DFT results

ScNb3C4 (space group No. 65) / r2SCAN / shear modulus μ: 204 GPa / Young's modulus of elasticity: 492 GPa
NdCdGa (space group No. 186) / r2SCAN (remark: 4f moments left out) / net magnetization: 0.0 μB/atom
RaCu2O3 (space group No. 65) / Boltzmann equation in r2SCAN+U / coherence fraction κ_C/κ_L at 300 K (r2SCAN+U, BTE): 3.61 % / mean phonon Γ/ω at 300 K (r2SCAN+U BTE): 2.73 %
Ca2AgTaO6 (space group No. 11) / G0W0 with the Bethe-Salpeter equation (from r2SCAN) (remark: estimated for the indirect exciton, with the direct one at 1.69 eV) / theoretical E_g^opt (G0W0+BSE): 1.53 eV
rhombohedral germanium(II) selenide / r2SCAN+rVV10 / shear modulus μ: 27 GPa / Young's modulus of elasticity: 67 GPa
Na12LiTl6 (space group No. 148) / r2SCAN+rVV10 / lowest plasma frequency ω_p along any direction: 2.26 eV / maximum plasma frequency over all directions: 2.29 eV / plasma frequency ω_p along a: 2.29 eV / ħω_p,b: 2.29 eV / plasma frequency along the c axis: 2.26 eV / square root of the Fermi-surface average of v_F²: 3.35 10⁵ m/s
Mg2TiO4 (space group C2/m), (11-1) surface / r2SCAN / surface energy σ: 0.8 J m-2
V6O13 (space group C2/m) / r2SCAN+DMFT at 600 K, paramagnetic, with an assumed rate for phonons / electrical resistivity at 600 K from dynamical mean-field theory: 769 uOhm cm / S (DMFT, 600 K): -44 μV/K
Sc2ZnS (space group No. 194) / r2SCAN / bulk modulus B_0: 82 GPa
NaCrSe2 (space group No. 166) / r2SCAN (remark: the magnetic order is undecided) / maximum local magnetic moment: 2.97 μ_B / μ_0M_s: 0.42 T / energy of the lowest non-ferromagnetic order relative to the ferromagnetic state: 0.0 meV per magnetic atom; vs expt.: ordered moment = 2.3 μB (for Cr, neutron diffraction), saturation moment per atom = 0.75 μB (single crystal, in a saturating field, 2 K, SQUID magnetometry)
lithium titanosilicate (space group No. 62), temperature: 300 / r2SCAN / lattice thermal conductivity along [001] at 300 K obtained by solving the BTE with r2SCAN force constants: 3.76 W m-1 K-1 / r2SCAN gain in phonon thermal conductivity at 300 K with all elements monoisotopic: 0.99 %
NbVO4 (space group No. 12) / derived from displacements and Berry phases for the dielectric response (r2SCAN+U) / average polar-mode frequency ⟨ω⟩: 307 cm^-1
CaGaO(BO3) (space group Ccc2) / Boltzmann equation in the hybrid HSE06 / wave-like tunneling fraction of κ_L at 300 K from the Boltzmann transport equation with HSE06: 12.98 % / κ_L,max/κ_L,min at 300 K (HSE06, BTE): 1.32 / smallest eigenvalue of κ_lat (HSE06, phonon BTE, T = 300 K): 3.09 W m-1 K-1 / average phonon broadening relative to mode frequency at 300 K from the BTE with the HSE06 hybrid functional: 2.44 % / average lattice thermal conductivity at 300 K (HSE06): 3.52 W m-1 K-1
Cs2AgTaTe4 (space group No. 70) / r2SCAN+rVV10 / mass density: 5.50 g/cm³ / decomposition energy (negative if stable): -16 meV/atom / cohesive energy (E_coh): 3.68 eV/atom
Ca2Pd3 (space group Immm), (112) surface / r2SCAN+rVV10 / E_vac − E_F: 3.6 eV
kesterite Ag2ZnGeS4 (space group No. 82) / Boltzmann equation in r2SCAN / fractional contribution of intermode tunnelling to κ_ph at T = 300 K from the phonon Boltzmann equation in r2SCAN: 17.04 % / ratio of maximum to minimum directional lattice thermal conductivity at 300 K from the Boltzmann transport equation with the r2SCAN functional: 1.21 / r2SCAN BTE phonon thermal conductivity κ_ph in the direction of poorest heat conduction at 300 K: 0.63 W m-1 K-1 / mean relative phonon linewidth at 300 K (BTE, r2SCAN): 4.19 % / r2SCAN BTE lattice thermal conductivity at 300 K, averaged over x, y and z: 0.72 W m-1 K-1